Q: What does BEEF-vdW give for L12 Ni3Ti (remark: doubtful: the average over energy may be far from the value at the Fermi level itself, and can even change the other way)?
A: The density of states within about 0.2 eV of the Fermi level is 0.667 states/eV per atom.

Task: estimate the PBEsol result for scheelite-type WPbO4.
Answer: shear modulus (Hill average) 25.02 GPa, Young's modulus (Hill average) 67.52 GPa, elastic constant C11 114.9 GPa, elastic constant C12 72.40 GPa and elastic constant C13 52.93 GPa

Q: What does PET-OMat-S (machine-learned potential) give for tetragonal Pt3RhSr2Si4 (space group P-4m2)?
A: The shear modulus (Hill average) is 39.21 GPa, the Young's modulus (Hill average) is 105.5 GPa, the elastic constant C11 is 164.5 GPa, the elastic constant C12 is 73.22 GPa, the elastic constant C13 is 98.30 GPa and the elastic constant C33 is 157.1 GPa.

Task: estimate the PBEsol result for tetragonal TaHfNa2O6 (space group P4/mmm).
Answer: formation energy -2.63 eV per atom

Task: estimate the PBEsol result for rhombohedral Sn2CdPb2S5 (space group R-3m).
Answer: volume 23.6 Å³ per atom

Task: estimate the rVV10 result for triclinic C14H12N2S4 (space group P-1).
Answer: volume 11.0 Å³ per atom

Q: What does DD-r2SCANH give for monoclinic PtSn2S6 (space group C2/m) (under biaxial strain of -0.5% in the (001) plane)?
A: The calculated smallest direct gap is 2.517 eV.

Task: estimate the r2SCAN+rVV10 result for monoclinic TaHfS2Se2 (space group C2/m).
Answer: density of states within about 0.2 eV of the Fermi level 0.353 states/eV per atom

Task: estimate the r2SCAN+D3(BJ) result for C22H12S2 (space group P21) (+4.5% shear strain between [010] and [100]).
Answer: shear stress 0.339 GPa

Q: What does HSE06 give for hexagonal Bi2NiMn6 (space group P-62m)?
A: The volume is 20.0 Å³ per atom.

Task: estimate the LC-ωPBE result for cubic Sr3BaO4 (space group Pm-3m).
Answer: calculated band gap 9.26 eV

Q: What does PBEsol give for cubic FeNi (space group Pm-3m)?
A: The net magnetic moment is 1.74 μB per atom.
In experiments on Fe0.5Ni0.5 (alloy, Fm-3m), the saturation moment per atom is 1.56 μB (single crystal, 300 K, disordered, volume magnetization).

Q: What does PBEsol give for Ni2Mo3O8 (space group P63mc) (+2% uniaxial strain along [0001], other dimensions held) (remark: doubtful: a label or description may not fit the structure that was computed)?
A: The density of states within about 0.4 eV of the Fermi level is 0.411 states/eV per atom, the spin polarisation near the Fermi level is -44.38 %, the largest spin moment on one atom is 1.471 μB, the energy relative to the unstrained cell is 2.165 meV/atom and the uniaxial stress, positive in tension is 3.758 GPa.
In experiments on unstrained Ni2Mo3O8 (hexagonal, polar honeycomb M2Mo3O8 type, P63mc), the ordered moment is 1.47 μB (single crystal, for Ni, 2 K, single-crystal neutron diffraction).

Q: What does PBEsol give for monoclinic Ga2In2GeO8 (space group C2/m) ((001)-plane biaxial strain: -3%, cell clamped out of plane) (remark: doubtful)?
A: The hole mass (harmonic mean over directions) is 3.408 m_e.

Task: estimate the HSE06 result for orthorhombic CuAuLu2 (space group Pmc21).
Answer: volume 21.9 Å³ per atom

Task: estimate the r2SCAN+D3(BJ) result for trigonal Mo3SnS6Te2 (space group P3m1).
Answer: formation energy -0.58 eV per atom

Q: What does MACE-MPA-0 (machine-learned potential) give for orthorhombic Co5Ru (space group Cmmm)?
A: The volume is 11.5 Å³ per atom.

Q: What does PBEsol give for cubic Zn3CoLa (space group Pm-3m)?
A: The volume is 18.8 Å³ per atom.

Q: What does TASK give for hexagonal Pd3Co (space group P63/mmc)?
A: The density of states within about 0.2 eV of the Fermi level is 0.989 states/eV per atom, the spin polarisation near the Fermi level is -75.93 % and the largest spin moment on one atom is 2.363 μB.
When Pd3Co (phase not stated) is measured, the ordered moment is 2 μB (for Co, neutron diffraction).

Task: estimate the mTASK result for rhombohedral La2SbSe (space group R-3m).
Answer: density of states within about 0.4 eV of the Fermi level 0.348 states/eV per atom

Task: estimate the r2SCAN+D3(BJ) result for orthorhombic C2H6IBi (space group Pbca).
Answer: formation energy -0.19 eV per atom

Task: estimate the LDA result for monoclinic Ga3Al5N4As4 (space group Cm).
Answer: density of states within about 0.4 eV of the Fermi level 0.131 states/eV per atom

Task: estimate the PET-OMat-S (machine-learned potential) result for Co3Ni3GeSi5 (space group Pmm2) (-1% biaxial strain in the (001) plane).
Answer: energy relative to the unstrained cell 2.223 meV/atom and mean in-plane stress, positive in tension -3.079 GPa

Q: What does r2SCAN give for tetragonal AuAgIr4Y6 (space group I4/mmm)?
A: The density of states within about 0.4 eV of the Fermi level is 0.544 states/eV per atom.